Calculated properties

| compound | symmetry | case | measured | functional | result |
|---|---|---|---|---|---|
| PdPt2In3 | P-3m1 | - | - | PET-OMAD-S (machine-learned potential) | formation energy from the elements -0.44 eV per atom |
| rhombohedral ZnAl₂HfO₆ (zinc aluminum hafnium oxide) | R3, #146 | - | - | GGA-PBEsol | formation energy from the elements -2.82 eV per atom |
| hexagonal HgCdSSe | P6₃mc, #186 | - | - | HSE | unit-cell edge length a 4.268 Å; length of lattice vector c 13.92 Å; theoretical density 6.415 g/cc; nearest-neighbor distance averaged over all atoms 2.582 Å |
| rhombohedral In₃Al₄P₄As₃ | R3m, #160 | at a pressure of 1 GPa | - | PET-OMat-S (machine-learned potential) | lowest q = 0 optical phonon frequency ν_opt (minus sign if imaginary) 32.34 1/cm |
| Cd2Mg2SeTe3 | P3m1 | +1.5% shear strain between [1-100] and [11-20] | - | r²SCAN | energy difference ΔE with respect to the unstrained lattice 0.316 meV atom⁻¹; shear stress 0.207 GPa |
| tetragonal Sr-Pt-Ga compound SrPtGa₃ | I4mm, #107 | - | - | LDA (VWN) | D(E) averaged from about 0.2 eV below to about 0.2 eV above E_F 0.421 states/eV per atom |
| cubic BN (boron nitride) | F-43m, #216 | - | volume 5.91 Å³/atom (diffraction) | PET-OMat-S (machine-learned potential) | volume 5.9 Å³/atom |
| monoclinic La₂S₂Po | C2/m, #12 | - | - | LDA | volume 29.6 Å³/atom |
| rhombohedral Ba₂SrMn₂O₈ (barium strontium manganese oxide) | R-3m, #166 | +1.5% (0001) biaxial strain, out-of-plane dimension fixed | - | r2SCAN+rVV10 | net spin moment 0.31 Bohr magnetons per atom |
| orthorhombic Pd-Cd-Ag compound Pd₂Cd₅Ag | Cmmm, #65 | - | - | HSE | formation energy from the elements -0.32 eV per atom |
| tetragonal Ir-Pt compound Ir₅Pt | P4/mmm, #123 | - | - | SevenNet-l3i5 (machine-learned potential) | lowest q = 0 optical phonon frequency ν_opt (minus sign if imaginary) 55.34 1/cm |
| trigonal GaAlAs₂ (gallium aluminum arsenide) | P3m1, #156 | ε_biax = +1% in the (0001) plane | - | r2SCAN0 | calculated energy band gap 2.32 eV |